DFT results

Q: What does rev-vdW-DF2 give for VMoS2Te2 (R3m)?
A: The volume is 21.3 A^3/atom.

Task: estimate the PET-OMat-S (machine-learned potential) result for Ba5SnS6 (C2/m) (+1.5% (100) biaxial strain).
Answer: volume 32.8 A^3/atom

As measured, C34H30N4S2 (P-1) at ambient pressure has a volume of 10.35 Å³/atom (293 K, diffraction).
Q: What does rVV10 give for C34H30N4S2 (P-1) (under 2 GPa pressure)?
A: The volume is 8.5 A^3/atom.

Experimentally, C30H12O4 (P-1) at ambient pressure has a volume of 9.64 Å³/atom (100 K, diffraction).
Q: What does PET-MAD-S 1.6+D3(BJ) (machine-learned potential) give for C30H12O4 (P-1) (under 6 GPa pressure)?
A: The volume is 7.8 A^3/atom.

Task: estimate the GGA-PBEsol result for WVO4 (I41md) (+3% [100] uniaxial strain).
Answer: volume 10.5 A^3/atom

When unstrained KO (Cmce) is measured, the volume is 19.10 Å³/atom (diffraction).
Task: estimate the r²SCAN result for KO (Cmce) (+1.5% [100] uniaxial strain).
Answer: volume 19.0 A^3/atom

Task: estimate the GGA-PBEsol result for NbMoSi (Pnma).
Answer: volume 15.2 A^3/atom

Task: estimate the r²SCAN+D3(BJ)-ATM result for AuBiS (P1).
Answer: volume 26.9 A^3/atom